First-principles data

Q: What does PBEsol give for Nb3CuAu2Zn6 (Cmmm) (remark: without LO-TO splitting)?
A: The highest zone-center phonon is 237 cm-1.

Q: What does rVV10 give for CClN (Pmmn) (under 3 GPa pressure) (remark: without LO-TO splitting)?
A: The highest zone-center phonon is 2228 cm-1.
In the lab, CClN (Pmmn) at ambient pressure shows a highest zone-centre phonon of 2210 cm⁻¹ (polycrystal, 78 K, Raman).

Q: What does PBEsol give for ZnMnSn (P4/nmm) (on the lattice of MgMnSn) (remark: without LO-TO splitting)?
A: The highest zone-center phonon is 192 cm-1.

Q: What does PET-OMat-S (machine-learned potential) give for Nb3Ti3Ge2Si (P-62m) (remark: without LO-TO splitting)?
A: The highest zone-center phonon is 462 cm-1.